DFT results

1. Ba1 Cr1 S2 (space group #129): LDA cell volume per atom 22 Å3/atom
2. RuCo4NiIn2 (space group R-3m): PET-OMat-S (machine-learned potential) formation energy per atom 0.2 eV per atom
3. Ca1 S1 Se1 Y1 (space group #99): GGA-PBEsol elastic stiffness constant C33 187.8 GPa, elastic stiffness constant C44 32.82 GPa, Poisson's ratio (Voigt–Reuss–Hill average) 0.241, polycrystalline longitudinal sound velocity 5.577 km/s, polycrystalline transverse sound velocity 3.260 km/s, θD from the mean sound velocity 381.8 K
4. Ca1 Mg1 Sb2 (space group #139): PET-OMAD-S (machine-learned potential) cell volume per atom 27 Å3/atom
5. Pt3O8 (space group R-3), +2% biaxial strain in the (0001) plane: PET-OMAD-S (machine-learned potential) cell volume per atom 11 Å3/atom
6. Au1 Pd2 Tl1 (space group #221): PET-MAD-S 1.6 (machine-learned potential) cell volume per atom 18 Å3/atom
7. SrCaY4O8 (space group F-43m): HSE06+BSE n at 589 nm including e–h interaction 1.986
8. Cd6 S5 Te1 (space group #146), +0.5% [1-100] uniaxial strain: GGA-PBEsol me* 0.10 mₑ
9. Al5 As3 In1 P3 (space group #156), -2.25% [11-20] uniaxial strain: HSE06 me* 0.33 mₑ
10. C6H12N3OP (space group #160), external pressure of 4 GPa: r2SCAN+D3(BJ) me* 0.94 mₑ
11. Si1 Ta1 V1 (space group #129): LAK formation energy per atom -0.6 eV per atom
12. Lu (space group P63/mmc): HSE06 cell volume per atom 31 Å3/atom [lab value: volume 29.69 Å³/atom (diffraction)]
13. Mg1 Pd2 Zr1 (space group #123): GGA-PBEsol cell volume per atom 17 Å3/atom
14. W3Pb (space group Pm-3n), +1.5% biaxial strain in the (111) plane: PET-OMat-S (machine-learned potential) cell volume per atom 18 Å3/atom
15. Bi1 Rh1 Se1 (space group #198), biaxial ε∥ = +1%, (111) plane: GGA-PBEsol strain energy per atom 2.327 meV/atom, ⟨σ∥⟩ (tension positive) 1.857 GPa
16. Cu3 Na3 Ni1 O6 Zn2 (space group #157): HSE06 magnetic moment 0.1 μB per atom
17. Cl1 I1 P2 Zn4 (space group #166): GGA-PBEsol formation energy per atom -0.3 eV per atom
18. scandium aluminate (ScAlO3) (space group #11): MACE-MPA-0 (machine-learned potential) cell volume per atom 12 Å3/atom [lab value: ScAlO3 (Pnma): volume 9.30 Å³/atom (diffraction)]
19. Ge1 La2 Lu2 O1 Si1 (space group #65): HSE06 computed Eg 0.0 eV
20. Mn1 Se2 Te2 Zn3 (space group #35): r²SCAN (remark: not the ground state) mh* (harmonic average over directions) 0.323 mₑ, shear modulus (VRH average) 21.03 GPa, modulus of elasticity (Hill average) 51.62 GPa, maximum site-projected spin moment 4.287 μB, Poisson's ratio (Voigt–Reuss–Hill average) 0.228, polycrystalline longitudinal sound velocity 3.358 km/s
21. Be1 Na2 P2 Pb1 (space group #156): LDA cell volume per atom 21 Å3/atom
22. V2Au3Zn (space group P4/mmm): r²SCAN unit cell dimension a 2.879 Å, unit-cell parameter c 11.55 Å, density ρ 13.15 g cm⁻³, average nearest-neighbor distance ⟨dNN⟩ 2.786 Å
23. As2 Bi2 Hf3 Ti1 (space group #156): vdW-DF3-opt1 computed Eg 0.0 eV
24. arsenic monosulfide (AsS) (space group #36), external pressure of 4.5 GPa: OFR2 computed Eg 0.0 eV [lab value: AsS (P21/c) at ambient pressure: band gap 2.4 eV (single crystal, photoconductivity threshold)]